DFT results

wurtzite ZnTe (ε_biax = +1.2% in the (0001) plane) was studied in GW (G0W0 from r2SCAN), where its calculated smallest direct gap equals 2.438 eV. As measured, ZnTe (P63mc) has a band gap of 2.3 eV (nanostructure, micro-photoluminescence of single nanowires at room temperature).

SnTi2PbSrO8 (Cm, #8) was studied in r2SCAN-L, where its calculated smallest direct gap equals 2.352 eV.

the calcium iron sulfide CaFe2S4 (I4/m, #87) was studied in evGW0@r2SCAN, where its calculated smallest direct gap equals 3.579 eV.

the barium strontium tantalum oxide Ba3SrTa2O9 (P-3m1, #164) (ε_biax = +2% in the (0001) plane) was studied in hybrid DFT (HSE06), where its calculated smallest direct gap equals 4.820 eV.

stannite Cu2CdGeSe4 (I-42m) (-0.8% uniaxial strain along [100]) was studied in hybrid DFT (HSE06), where its calculated smallest direct gap equals 0.888 eV. As measured, unstrained Cu2CdGeSe4 (α, stannite type, I-42m) has a band gap of 1.2 eV.

Ag2GaAlSe4 (I-42m) was studied in PBE0+SOC, where its calculated smallest direct gap equals 1.874 eV.

ZnSnTeO6 (P312) was studied in hybrid DFT (HSE06), where its calculated smallest direct gap equals 3.385 eV.

Within DD-r2SCANH, the scandium titanium tantalum oxide ScTi2TaO8 (I-4m2, #119) is found to have a calculated smallest direct gap of 4.932 eV.

ordered BaMgSe0.5S1.5 (Pmm2, #25) was studied in DFT (PBEsol), where its calculated smallest direct gap equals 2.018 eV.

Within DFT (PBEsol), Al2BP2As (I-4m2) (-2.4% biaxial strain in the (001) plane) is found to have a calculated smallest direct gap of 0.655 eV.

Within B3LYP, SnCaNa2STe3 (Cm, #8) ((100) in-plane biaxial strain of +3%, no out-of-plane cell relaxation) is found to have a calculated smallest direct gap of 2.141 eV.

Within DFT (r2SCAN), chalcopyrite AlCuS2 (under uniaxial strain of +3% in the [001] direction, other dimensions fixed) is found to have a calculated smallest direct gap of 2.119 eV. Experiment gives unstrained AlCuS2 (chalcopyrite, I-42d) a band gap of 3.5 eV.

Within hybrid DFT (HSE06), MgZnO2 (R-3m) (+3.6% shear strain between [0001] and [11-20]) is found to have a calculated smallest direct gap of 4.769 eV. Experimentally, MgZnO2 (alloy, P63mc) has a band gap of 4.5 eV (film).

GeSi2 (P-3m1, #164) (ε_biax = +1% in the (0001) plane) was studied in AK13, where its calculated smallest direct gap equals 1.732 eV.

Within HSE06+D3(BJ), GaBNAs (P-6m2, #187) is found to have a calculated smallest direct gap of 0.620 eV.

Within r2SCANh, Al6GaP4As3 (R3m, #160) ((11-20) in-plane biaxial strain of +2%, no out-of-plane cell relaxation) is found to have a calculated smallest direct gap of 2.348 eV.

CsO4Br (F-43m, #216) was studied in hybrid DFT (HSE06), where its calculated smallest direct gap equals 5.722 eV.

Within hybrid DFT (HSE06), ZnMg5S2Te4 (P3m1, #156) is found to have a calculated smallest direct gap of 2.505 eV.

SiP (R-3m) (-2% biaxial strain in the (0001) plane) was studied in sX-LDA, where its calculated smallest direct gap equals 2.510 eV. In the lab, unstrained SiP (Cmc21) shows a band gap of 1.71 eV.

Within GW (G0W0 from PBEsol), CdHgS2 (Pmc21) is found to have a calculated smallest direct gap of 0.783 eV.

Within DFT-LDA, the indium gallium phosphide InGa5P6 (P3m1, #156) is found to have a calculated smallest direct gap of 0.766 eV.

Within hybrid DFT (HSE06), monoclinic NbAlO4 is found to have a calculated smallest direct gap of 5.374 eV.

the silver indium telluride AgInTe2 (I-42m, #121) was studied in GW (G0W0 from r2SCAN), where its calculated smallest direct gap equals 1.895 eV. In the lab, AgInTe2 (I-42d) shows a smallest direct gap of 1.12 eV (300 K, absorption).

Within DFT (r2SCAN), CoCs2S2F (P-3m1, #164) (+1.5% axial strain in the [0001] direction) is found to have a calculated smallest direct gap of 1.428 eV.